Simulation summary

rhombohedral InAlPSb (R3m, rhombohedral), +4.5% biaxial strain in the (0001) plane; DFT (LDA) (remark: doubtful); near-Fermi-level density of states (DOS, window half-width ≈ 0.2 eV) 0.050 states/eV per atom
CoPS₄, 2D sheet; HSE03; calculated Eg (direct) 2.195 eV
tetragonal lanthanum silicide (La₃Si₂) (P4/mbm, tetragonal), at 4 GPa; DFT (LDA); volume change -5.302 %
SnSe₂ (tin(IV) selenide), 2D sheet; DFT (LDA); calculated bandgap 0.72 eV
orthorhombic TiSiO₄ (titanium orthosilicate) (Cmmm, orthorhombic); DFT-PBE (remark: without LO-TO splitting); highest-frequency Γ mode without LO–TO splitting 827 cm^-1
CaCu5-type lanthanum pentanickel; RPBE; magnetic moment per atom 0.25 μB/atom
monoclinic scandium copper indium oxide (ScCu₂InO₄) (C2/m, monoclinic); SevenNet-0+D3(BJ) (machine-learned potential) (remark: without LO-TO splitting); highest-frequency Γ mode without LO–TO splitting 674 cm^-1
monoclinic hafnium platinum sulfide (HfPtS₄) (P2/m, monoclinic), +2% biaxial strain in the (100) plane, other dimensions held; DFT-HSE06; calculated Eg (direct) 1.927 eV
monoclinic ZrPtSSe₃ (Pm, monoclinic); rev-vdW-DF2; volume 22.2 Å^3/atom
trigonal vanadium molybdenum telluride (VMoTe₂) (P3̄m1, trigonal); MACE-MPA-0 (machine-learned potential); ΔHf 0.06 eV per atom
Lu2IrNi (Fm-3m), on the lattice of Dy2IrNi; DFT-PBEsol; magnetic moment per atom 0.00 μB/atom
hexagonal niobium tin telluride (NbSn₃Te₈) (P6̄m2, hexagonal); DFT (LDA); calculated bandgap 0.00 eV
Cu (I4/mmm); GFN1-xTB (tight binding); volume 14.1 Å^3/atom [lab value: Cu (Fm-3m): volume = 11.58 Å³/atom (diffraction)]
tetragonal bismuth iron aluminum oxide (Bi₂FeAlO₆) (I4/m, tetragonal); LAK (remark: doubtful: it includes the strain energy of another functional's geometry); ΔHf -1.69 eV per atom
monoclinic yttrium gallium nitride (YGaN₂) (Cm, monoclinic); HSE06@PBE; calculated Eg (direct) 2.470 eV
LaLuO3 (P3m1), -0.8% biaxial strain in the (0001) plane; SevenNet-0 (machine-learned potential); volume 14.6 Å^3/atom
monoclinic intermetallic Fe₉CoPt₂ (P2/m, monoclinic); DFT-PBEsol; min. Fe–1NN distance 2.423 Å; maximum first-shell bond length around iron 3.176 Å
AuGaTe2 (R-3m); DFT-PBEsol; ΔHf -0.08 eV per atom
orthorhombic intermetallic Hf₄Zr₃Sn (Pmm2, orthorhombic); DFT (LDA); volume 21.1 Å^3/atom
InBN2 (Amm2); rev-vdW-DF2; density 5.446 g/cm³; mean NN distance 1.601 Å; length of lattice vector a 2.906 Å; unit-cell edge length b 5.815 Å; c 5.545 Å; mean In-site bond distance (CN = 3) 2.040 Å
tetragonal intermetallic Cu₁₅Al₄ (P4/mmm, tetragonal); PET-OMat-S (machine-learned potential); volume 12.6 Å^3/atom
orthorhombic zirconium niobium oxide (Zr₃NbO₈) (Pmm2, orthorhombic); revPBE (remark: doubtful); near-Fermi-level density of states (DOS, window half-width ≈ 0.4 eV) 0.302 states/eV per atom
orthorhombic intermetallic W₅Mo₂ (Fmmm, orthorhombic), +3.6% uniaxial strain along [010]; EAM (force field); strain-induced change in total energy 23.70 meV/atom; uniaxial tensile stress (negative in compression) 13.37 GPa
tetragonal lithium calcium antimonide (LiCaSb) (P4/nmm, tetragonal), +3% biaxial strain in the (001) plane, other dimensions held; DFT-PBEsol; strain-induced change in total energy 11.96 meV/atom; mean in-plane normal stress in the tension-positive convention 2.603 GPa